DFT results

GaAl3N4 [P3m1] (at 20 GPa) was studied in PET-OMat-S (machine-learned potential), where its V/N equals 10.0 Å3/atom.
calcite CaCO3 [R-3c] (at 7.5 GPa) was studied in SevenNet-0+D3(BJ) (machine-learned potential), where its V/N equals 11.3 Å3/atom. As measured, CaCO3 (R-3c) at ambient pressure has a volume of 12.26 Å³/atom (diffraction).
Within BEEF-vdW, Al4Pt2MoTi [Pmmm, orthorhombic] is found to have a V/N of 15.3 Å3/atom.
SnCdSr [P6_3mc, hexagonal] was studied in vdW-DF-cx, where its V/N equals 28.2 Å3/atom.
Within PET-MAD-S 1.6 (machine-learned potential), ZrRaO3 [Pm-3m, cubic] is found to have a V/N of 15.6 Å3/atom.
Mo5Nb [Cmmm, orthorhombic] was studied in PET-OMat-S (machine-learned potential), where its V/N equals 16.2 Å3/atom.
Within rVV10, ScOBr [Pmmn] is found to have a V/N of 20.5 Å3/atom. Measurements on it find a volume of 20.36 Å³/atom (293 K, diffraction).
Within GGA-PBEsol, Zn2IrY3 [P4/mmm, tetragonal] is found to have a V/N of 21.0 Å3/atom.
Within HISS, Al6Os2FeTi2Hf [Imm2, orthorhombic] is found to have a V/N of 14.2 Å3/atom.
Within PET-MAD-S 1.6 (machine-learned potential), KLiGeF6 [P312] is found to have a V/N of 14.3 Å3/atom.
ZnMgS2 [I-42d, tetragonal] was studied in r²SCAN+D3(BJ), where its V/N equals 20.8 Å3/atom.
La2BaO4 [Cmcm, orthorhombic] was studied in HSE12s, where its V/N equals 18.2 Å3/atom.
Within r²SCAN, chalcopyrite CuGaS2 [I-42d] is found to have a V/N of 18.6 Å3/atom. Experiment gives it a volume of 18.72 Å³/atom (diffraction).
Within optB88-vdW, HfS3 [P21/m] (-4.5% uniaxial strain along [010]) is found to have a V/N of 20.2 Å3/atom.
Within TPSS, SiGe [P-3m1, trigonal] is found to have a V/N of 21.1 Å3/atom.
GaP2 [Pa-3, cubic] was studied in PET-OMat-S (machine-learned potential), where its V/N equals 18.3 Å3/atom.